Computed values

When orthorhombic TiAsTe (space group #71) is calculated with DFT (r2SCAN), the B$_{0}$ is 87 GPa. As measured, KClO4 (orthorhombic, Pnma) has a bulk modulus of 20.7 GPa (powder, high-pressure EDXRD). We ran r2SCAN+rVV10 on cubic potassium perchlorate (space group #216) and found that its B$_{0}$ is 22 GPa. We ran r2SCAN+rVV10 on tetragonal TlSr$_{4}$O$_{5}$ (space group #87) and found that its B$_{0}$ is 96 GPa. When orthorhombic Rb$_{2}$Zn$_{5}$As$_{4}$ (space group #63) is calculated with DFT (r2SCAN), the B$_{0}$ is 51 GPa.